Calculated properties

## LiSc2SbO6 (R3)
DFT (r2SCAN) results
volume: 11.3 Å³ per atom

## ScInS2 (R-3m)
optB86b-vdW results
volume: 22.2 Å³ per atom

## ScP (P-6m2)
DFT (r2SCAN) results
volume: 19.6 Å³ per atom
experiment: ScP (Fm-3m): volume 18.74 Å³/atom (diffraction)

## K3CuMo2O8 (P2_1/c)
DFT (r2SCAN) results
volume: 16.9 Å³ per atom

## Ti2SbS (P63/mmc)
DFT (r2SCAN) results
volume: 17.7 Å³ per atom

## Li2InAs (Fm-3m)
r2SCAN+rVV10 results
volume: 18.0 Å³ per atom

## Th3Sb (I-4)
DFT (r2SCAN) results
volume: 32.0 Å³ per atom

## NaTaTe2 (P21/m)
r2SCAN+rVV10 results
volume: 24.9 Å³ per atom

## InZrS2 (R-3m)
DFT-PBE results
volume: 23.9 Å³ per atom

## SrVSbO6 (P312)
DFT (r2SCAN) results
volume: 13.7 Å³ per atom

## ordered Rb0.75Na0.25Ge (Cmcm)
DFT (r2SCAN) results
volume: 33.2 Å³ per atom

## CaSbSe2I (C2/m)
r2SCAN+rVV10 results
volume: 31.0 Å³ per atom

## Ag2ZnCl6 (C222)
r2SCAN+rVV10 results
volume: 23.3 Å³ per atom

## SnClF (Pnma)
r2SCAN+rVV10 results
volume: 23.0 Å³ per atom
experiment: volume 22.59 Å³/atom (diffraction)

## WRu2B5 (P-6m2)
B3LYP results
volume: 9.6 Å³ per atom

## LiPdCd2 (Fm-3m)
DFT-PBEsol results
volume: 16.6 Å³ per atom

## CaMg4SiSb2 (R-3m)
DFT (r2SCAN) results
volume: 25.7 Å³ per atom

## RbNaGa2As2 (P-6m2)
DFT (r2SCAN) results
volume: 24.4 Å³ per atom

## Cu2Si3P5 (Imm2)
DFT (r2SCAN) results
volume: 17.7 Å³ per atom

## AlNH2 (P3m1)
r2SCAN+rVV10 results
volume: 9.6 Å³ per atom

## trigonal BiPO4
DFT (r2SCAN) results
volume: 15.3 Å³ per atom
experiment: volume 15.08 Å³/atom (diffraction)

## CaSiN2 (Pna2_1)
r2SCAN+rVV10 results
volume: 12.3 Å³ per atom
experiment: CaSiN2 (Pbca): volume 12.11 Å³/atom (150 K, diffraction)

## TaAs2S2 (R3m)
r2SCAN+D3 results
volume: 21.1 Å³ per atom

## Lu2NbRuOs2 (P4/mmm)
DFT (r2SCAN) results
volume: 17.4 Å³ per atom

## Bi8Te3 (R-3m)
rev-vdW-DF2 results
volume: 35.3 Å³ per atom

## ReO3 (P6322)
DFT (r2SCAN) results
volume: 11.3 Å³ per atom
experiment: ReO3 (Pm-3m): volume 13.02 Å³/atom (diffraction)

## MoPN (Pmn2_1)
DFT (r2SCAN) results
volume: 12.4 Å³ per atom

## Na8Pd3As (R-3m), non-spin-polarized
DFT (r2SCAN) results
volume: 23.6 Å³ per atom

## kesterite-type Cu2ZnSiSe4
DFT (r2SCAN) results
volume: 21.1 Å³ per atom

## KTlCl4 (I41/a)
optB86b-vdW results
volume: 30.1 Å³ per atom
experiment: volume 30.33 Å³/atom (diffraction)

## Ra2MgF6 (Fm-3m)
hybrid DFT (HSE06) results
volume: 16.1 Å³ per atom

## HgTe2O5 (P-1)
r2SCAN+rVV10 results
volume: 16.0 Å³ per atom